DFT results

r2SCAN predicts that Sn₃Ni₄Co₂Ti₃ (space group P-3m1, #164) has a magnetic moment of 0.00 Bohr magnetons per atom.

r2SCAN+U gives NiCa₄O₅ (space group Immm, #71) a formation energy per atom of -2.81 eV per atom.

r2SCAN gives Pt3Ga4Sn3 (space group Im-3m) a ρ_calc of 10.54 g/cm^3, a cohesive energy (E_coh) of 4.18 eV per atom and a Fermi-level density of states of 0.55 per eV per atom.

r2SCAN+U predicts that CePO₄ (space group P2₁/m, #11) (remark: the magnetic order is undecided) has a magnetic moment of 0.17 Bohr magnetons per atom.

r2SCAN gives In₅RhNp (space group P4/mmm, #123) a ρ_calc of 9.36 g/cm^3, an energy relative to competing phases of -29 meV atom⁻¹, a cohesive energy (E_coh) of 3.58 eV per atom and a Fermi-level density of states of 0.32 per eV per atom.

r2SCAN gives Ni₂YSi₂ (space group I4/mmm, #139) a magnetic moment of 0.00 Bohr magnetons per atom.

a test of r2SCAN's magnetic order (no splitting calculated) gives Mn₂CuLi₃Te₄ (space group P-42m, #111) an average altermagnetic spin splitting (HSE06) of 0.000 eV.

r2SCAN+rVV10 gives arsenopyrite-type FeSbS a magnetic moment of 0.00 Bohr magnetons per atom.

HSE06 predicts that SrRbBr₃ (space group Pnma, #62) has a calculated bandgap of 5.82 eV.

r2SCAN gives NbLa₂SiN₅ (space group Ima2, #46) a volume per atom of 13.4 Å³/atom.

r2SCAN+U predicts that Co₂CsF₇ (space group P4/mmm, #123) has a ρ_calc of 4.17 g/cm^3 and an energy relative to competing phases of 15 meV atom⁻¹.

HSE06 gives InCuSe₂ (space group Pna2₁, #33) a calculated minimum vertical gap between the valence and conduction bands of 0.77 eV. In experiments on InCuSe2 (chalcopyrite, I-42d), the band gap is 1.04 eV.

r2SCAN linear response predicts that Th2Zn17-type Fe₁₇Y₂ (transition: Curie) has a linear-response Curie–Weiss temperature Θ_CW of 2082 K, a magnon bandwidth from linear-response theory of 656 meV and a magnon stiffness (linear response) of 396 meV Å².

HSE06 predicts that BaTiS3 (space group Cm) has a calculated minimum vertical gap between the valence and conduction bands of 1.17 eV. As measured, BaTiS3 (quasi-1D hexagonal, P63cm) has a band gap of 0.28 eV (optical absorption).

G0W0 with the Wannier-Mott model (from r2SCAN) predicts that NbTl₃Te₄ (space group I-43m, #217) (remark: with the binding by the Wannier-Mott model) has a calculated optical band gap (G0W0-BSE) of 2.03 eV.

r2SCAN predicts that CoK₂As₂ (space group Amm2, #38) has a ρ_calc of 3.59 g/cm^3, an energy relative to competing phases of 68 meV atom⁻¹ and a cohesive energy (E_coh) of 2.84 eV per atom.

r2SCAN predicts that ordered Hg₀.₇₅Cd₀.₂₅S (space group P3₁21, #152) has a magnetic moment of 0.00 Bohr magnetons per atom.

r2SCAN gives ZnTa (space group Fd-3m, #227) a volume per atom of 15.6 Å³/atom.

r2SCAN+rVV10 predicts that SiCl2F2 (space group Fdd2) has a formation energy per atom of -2.43 eV per atom.

r2SCAN+U gives FeMnAc₂O₆ (space group I4/m, #87) a formation energy per atom of -2.91 eV per atom.

r2SCAN+D4 gives Si₃N₂H₃Cl₁₁ (space group R3, #146) a volume per atom of 28.2 Å³/atom.

r2SCAN+D4 gives YLiP₂Se₆ (space group R3, #146) a formation energy per atom of -0.88 eV per atom.

PBE predicts that AuSm₂KO₅ (space group P4/mbm, #127) (ISPIN = 1) has a formation energy per atom of -2.21 eV per atom.

HSE06 predicts that Li₄NF (space group R-3m, #166) has a volume per atom of 9.9 Å³/atom.